Calculated properties

1. face-centered cubic Ag, +1.5% isotropic strain within the (111) plane: r2SCAN density of states within about 0.2 eV of the Fermi level 0.260 states/eV per atom, mean Fermi velocity 14.68 10⁵ m/s, Drude plasma energy (mean over directions) 9.270 eV, Drude plasma energy (in the basal plane) 9.232 eV, Drude plasma energy (along c) 9.347 eV, resistivity times mean free path, ρλ (mean over directions) 8.604 10⁻¹⁶ Ω m² [expt.: unstrained Ag (Fm-3m): plasma energy = 9.01 eV (Drude fit by eye to infrared optical constants), plasma energy = 9.2 eV (Drude plasma energy), plasma energy = 8.81 eV]
2. In2TiF6 in C2/m, No. 12: PET-MAD-S 1.6 (machine-learned potential) (remark: without LO-TO splitting) top optical phonon 582 cm⁻¹
3. K2SrO2 in P-3m1, No. 164: SevenNet-l3i5 (machine-learned potential) (remark: doubtful: it relaxed to a cell whose proportions differ from the given one's by over 8%) volume 25.9 Å³ per atom
4. VAgSi2 in P4/mmm: WC (remark: doubtful) mean Fermi velocity 3.355 10⁵ m/s
5. YZnSn2 in P4/nmm, No. 129, +1% isotropic strain within the (001) plane: PBEsol lowest optical phonon at the zone centre (negative if imaginary) 55.40 cm⁻¹
6. In6P3As2Sb in P-4m2, No. 115: r2SCAN calculated smallest direct gap 0.252 eV
7. Cs2Y2S3Te in P3m1: DD-RSH-CAM calculated smallest direct gap 2.967 eV
8. SnGe3S2Se2 in R3m, No. 160, -1.5% isotropic strain within the (0001) plane: r2SCAN (remark: doubtful: it relaxed to a cell whose proportions differ from the given one's by over 8%) lowest optical phonon at the zone centre (negative if imaginary) 34.88 cm⁻¹
9. CsCl-type ScIr: LDA volume 15.8 Å³ per atom [expt.: volume = 16.48 Å³/atom (diffraction)]
10. MoPt4 in I4/m, No. 87, -1% isotropic strain within the (001) plane: r2SCAN strain normal to the (001) plane 1.108 %
11. Zn2MgO3 in P-3m1, No. 164: r2SCAN energy of formation -2.05 eV per atom
12. Pt8Pd2ZnHg in I4/mmm, No. 139, lattice fixed to that of Pt8Ni2ZnHg: LDA density of states within about 0.4 eV of the Fermi level 1.104 states/eV per atom